Computed values

r2SCAN meta-GGA run on VCoB3 (Cmcm) finished: net moment = 0.0 μB/atom
r²SCAN+rVV10 run on F5GaMg (C2/c, #15) finished: energy of formation = -3.3 eV/atom
r²SCAN+DMFT at 600 K with a fixed double counting run on Fe7Ge (R-3m, #166), double counting: fixed, bands: r2scan, kelvin: 600 finished: magnetic ions' share of the states at the poorer edge of the gap by DMFT, taken as 0 if there is no gap or a wide band sets it = 0.00 %, mean lasting moment of the Fe atoms by DMFT = 1.63 μB
r²SCAN+rVV10 run on LiZnPO4·H2O (1 1 0) surface (Pna21, #33) finished: surface energy = 0.6 J/m2
r2SCAN meta-GGA run on FeGa3V12 (Pmmm, #47) finished: density = 6.90 g/cm³, energy above competing phases = 30 meV/atom, cohesive energy = 4.53 eV/atom, states at Fermi level = 1.07 per eV per atom
r2SCAN meta-GGA run on Co6La12Pb (Im-3, #204) finished: energy of formation = -0.1 eV/atom
r2SCAN meta-GGA run on Ni3Sc (Pm-3m, #221) finished: energy of formation = -0.4 eV/atom
PBEsol+DMFT at 600 K with a fixed double counting, paramagnetic run on Cr3GaS6 (P3m1, #156) finished: paramagnet's gap by DMFT = 0.7 eV, largest instantaneous local moment along one axis by DMFT = 3.32 μB, paramagnet's largest lasting local moment along one axis by DMFT = 3.10 μB
r²SCAN+U+rVV10 run on CuCrO2 (P63/mmc) finished: volume = 11 Å³/atom; vs expt.: volume 10.92 Å³/atom (diffraction)
r2SCAN meta-GGA run on YNiC (P42/mmc) finished: bulk modulus = 144 GPa
r2SCAN meta-GGA run on AlCuSe4Zn2 (Pmn21, #31) finished: density = 5.02 g/cm³, energy above competing phases = 5 meV/atom, cohesive energy = 3.36 eV/atom
r2SCAN meta-GGA run on C2GaNb4 (0001) surface (P63/mmc, #194) finished: work function = 4.7 eV
HSE06 hybrid DFT run on tetragonal GeS2 (I-42d) finished: calculated band gap = 3.6 eV; vs expt.: GeS2 (amorphous): optical gap 3.07 eV (298 K, Tauc gap)
r²SCAN+U run on perovskite GdO3Ti finished: net moment = 1.2 μB/atom; vs expt.: saturation moment per atom 1.2 μB (single crystal, magnetometry)
r²SCAN+rVV10 run on Cu4Sn4Tb3 (1 1 4) surface (Immm, #71) finished: surface energy = 1.4 J/m2
PBEsol+DMFT at 600 K with a fixed double counting run on CoGe2Y (Cmcm, #63) finished: magnetic ions' share of the states at the poorer edge of the gap by DMFT, taken as 0 if there is no gap or a wide band sets it = 0.00 %
PBEsol+DMFT at 600 K with a fixed double counting, paramagnetic run on Co2Sn (Cmcm, #63) finished: paramagnet's gap by DMFT = 0.0 eV, mass enhancement by DMFT = 2.15, electronic heat capacity coefficient γ by DMFT, per formula unit = 31.8 mJ/(mol K²), largest instantaneous local moment along one axis by DMFT = 1.58 μB, paramagnet's largest lasting local moment along one axis by DMFT = 0.90 μB
r²SCAN+U run on FeHoO3 (Pnma, #62) finished: density = 8.01 g/cm³, energy above competing phases = -17 meV/atom; vs expt.: density 7.96 g/cm³ (orthorhombic perovskite)
r²SCAN+rVV10 run on AgGaHg2Se4 (1 0 1) surface (I-42m, #121) (remark: perhaps lowered by a distortion) finished: surface energy = 0.4 J/m2
r2SCAN meta-GGA run on wurtzite MgSe (P63mc, #186) finished: energy of formation = -1.5 eV/atom; vs expt.: MgSe (phase not stated): formation enthalpy -65.2 kcal/mol (298 K)
HSEsol run on CaCu2Zn9 (I41/amd, #141) finished: net moment = 0.0 μB/atom
r2SCAN meta-GGA run on MnFeGe (P-3m1) finished: calculated band gap = 0.0 eV
r²SCAN+rVV10 run on CaLi2O2 (P-3m1, #164) finished: net moment = 0.0 μB/atom
r2SCAN meta-GGA run on CoO4Te (1 1 -2) surface (P21/c, #14) (remark: may be polar) finished: surface energy = 1.0 J/m2
r2SCAN meta-GGA run on MnCuGa (P63/mmc), (0001) surface finished: surface energy = 1.5 J/m2
HSE06 hybrid DFT run on CuGaMo2O8 (C2/c, #15) finished: calculated band gap = 1.2 eV
r2SCAN meta-GGA run on Tl-1201 (CuO5Sr2Tl), (0 0 1)-oriented surface finished: surface energy = 0.9 J/m2
r2SCAN meta-GGA run on ScAu8 (I4/mmm), (411) surface finished: work function = 4.8 eV
r2SCAN meta-GGA run on Li2MgSi (1 1 0) surface (P-43m, #215) finished: surface energy = 0.9 J/m2
r2SCAN meta-GGA run on CMgN2 (R-3m, #166) finished: electronic permittivity by r2SCAN = 3.21
derived from r²SCAN and from diffusion Monte Carlo on cohesion (with LDA's fixed nodes) run on BaO3 (Aea2) finished: cohesive energy per volume by diffusion Monte Carlo = 0.236 eV/Å³
r2SCAN meta-GGA run on NZnZr2 (P63/mmc, #194) finished: volume = 16 Å³/atom